Ba3O9Rh2Sr (P-3m1, no. 164)
functional: HSE06
largest spin moment on one atom: 1.190 μB

CaRuO4 (I41/amd), -3% biaxial strain in the (001) plane
functional: mBEEF
largest spin moment on one atom: 1.040 μB

Ag2Mn2NiO6 (R3, no. 146)
functional: PBEsol+SOC
largest spin moment on one atom: 2.677 μB
largest orbital moment on one atom, in size: 0.121 μB

Ir6MnTa (P4/mmm, no. 123), uud spin arrangement
functional: MGGAC
largest spin moment on one atom: 3.712 μB

Cr5CuSe8 (F-43m, no. 216)
functional: HSE06
largest spin moment on one atom: 3.622 μB

Sr3Mn2O7 (I4/mmm)
functional: r2SCAN
largest spin moment on one atom: 2.760 μB

Ca2MnO2SSeZn (P3m1, no. 156)
functional: SOGGA
largest spin moment on one atom: 4.242 μB

Rb2MoOCl5 (I4mm), +2% biaxial strain in the (110) plane
functional: OFR2
largest spin moment on one atom: 0.831 μB

AgF6Ru (R-3, no. 148), +2.4% axial strain along [0001] at fixed cross-section
functional: PBEsol0
largest spin moment on one atom: 2.256 μB

BaVSe2H (P4/mmm)
functional: HSE06
remark: not the ground state
largest spin moment on one atom: 1.992 μB

Hf2O7Ti2 (C2/m, no. 12)
functional: MGGAC
largest spin moment on one atom: 0.916 μB

Pd2Si2U (I4/mmm, no. 139), (001) plane strained biaxially by +1.2%
functional: PBEsol
remark: doubtful: the result may have an error that comes from the set-up or the analysis
largest spin moment on one atom: 1.886 μB
measured: unstrained Pd2Si2U (I4/mmm): ordered moment = 1.96 μB (powder, for U, 4.2 K, neutron diffraction)

Fe2Mg2OTe3 (P-4m2, no. 115), magnetic moments in a 90° spiral
functional: HSE06
largest spin moment on one atom: 3.439 μB

CuAs2O6 (P-1), -2.4% uniaxial strain along [010]
functional: rev-vdW-DF2
largest spin moment on one atom: 0.567 μB
energy relative to the unstrained cell: 3.610 meV/atom
uniaxial stress, positive in tension: -3.252 GPa

ilmenite-type GeMnO3 (R-3, no. 148), (0001) plane strained biaxially by -1%
functional: PBEsol+U
largest spin moment on one atom: 4.604 μB
measured: unstrained GeMnO3 (R-3): ordered moment = 4.6 μB (for Mn, 4.2 K, time-of-flight neutron powder diffraction)

Cu3SeF8 (C222)
functional: MS1
largest spin moment on one atom: 0.378 μB